Calculated properties

Crystal & Space group & Theory & Result & measured \\
\hline
Y-Pt-In-Sn compound Y3Pt3In2Sn & Amm2, no. 38 & r2SCAN & volume-normalised absorption cross-section of a small spherical particle in water over 400–700 nm 14 μm²/μm³; volume-normalised absorption cross-section of a small spherical particle in water over 700–1350 nm 6.0 μm²/μm³ & - \\
BiMnVO5 & P-1 & r2SCAN+U & hole mass along an axis tilted 24° from [011] 2.7 m_e; hole mass along an axis tilted 15° from [01−1] 3.2 m_e; hole effective mass at 6 degrees from the direction perpendicular to the bc plane 24 m_e & - \\
barium palladium gold silicide (Ba2Pd6AuSi) & C2/m, no. 12 & r2SCAN & mean Bader effective charge Q_B of Ba 1.33 e; mean Bader effective charge Q_B of Pd -0.49 e; mean Bader effective charge Q_B of Au -0.59 e; mean Bader effective charge Q_B of Si 0.90 e & - \\
lithium thorium bismuth sulfide (LiThBiS) & P4/nmm, no. 129 & r2SCAN & formation energy from the elements -1.32 eV per atom & - \\
Y3PtZn2 & P-3m1 & r2SCAN & DOS at the Fermi level (SOC included) 0.56 per eV per atom; cohesive energy including spin-orbit coupling 4.08 eV per atom & - \\
NH4MnF3 & Pnma, no. 62 & r2SCAN+U & separation of the two highest valence bands in the VBM spin channel 0.00 eV & - \\
FePt & C2/m & r2SCAN + SOC & magnetocrystalline anisotropy coefficient 4.53 MJ/m³; magnetocrystalline anisotropy (MCA) 0.79 meV per magnetic atom; anisotropy field 7.8 T; magnetic hardness parameter √(K/(μ₀M_s²)) 1.63; upper limit of the energy product 425 kJ/m³; total spin magnetisation (μ₀M_spin) 1.46 T & FePt (L1_0, P4/mmm): magnetic anisotropy constant = 7 MJ/m³ (K1), saturation magnetisation = 1.433 T \\
lithium barium gold selenide (LiBaAuSe2) & Cmme, no. 67 & r2SCAN+rVV10 & mean Bader effective charge Q_B of Li 0.89 e; mean Bader effective charge Q_B of Ba 1.46 e; mean Bader effective charge Q_B of Au -0.16 e; mean Bader effective charge Q_B of Se -1.09 e & - \\
FeSi-type RuGe & - & GW (G₀W₀@HSE06) & calculated min. direct gap 0.57 eV; QP renormalization factor Z_VBM 0.77; Z(CBM) 0.75 & band gap = 0.15 eV (B20 cubic, ceramic, electrical resistivity) \\
Pr-Pt-Sn compound PrPtSn & Pnma, no. 62 & r2SCAN & density of states at the Fermi energy 0.52 per eV per atom & - \\
gadolinium magnesium chromium oxide (Gd2MgCrO6) & P-1, no. 2 & HSE06 & size of the largest magnetic moment inside any gadolinium atomic sphere 6.87 Bohr magnetons; size of the largest magnetic moment inside any chromium atomic sphere 1.67 Bohr magnetons & - \\
MgHf4GaC2 & P-6m2 & r2SCAN & density of states at the Fermi energy 0.39 per eV per atom & - \\